Computed values

PBEsol gives ordered Sn0.5Ge0.25Si0.25 (space group P3m1) ((11-20) plane strained biaxially by +1.5%) a volume of 28.0 Å³/atom.
PBEsol predicts that Ba3Lu4O9 (space group R-3) has a volume of 15.9 Å³/atom. As measured, Ba3Lu4O9 (R3) has a volume of 16.24 Å³/atom (diffraction).
optB88-vdW predicts that β-Ga2Se3 has a volume of 25.4 Å³/atom. Experimentally, it has a volume of 24.56 Å³/atom (diffraction).
r²SCAN predicts that SnC (space group P42/mnm) (uniaxially strained by +0.5% along [001]) has a volume of 16.9 Å³/atom.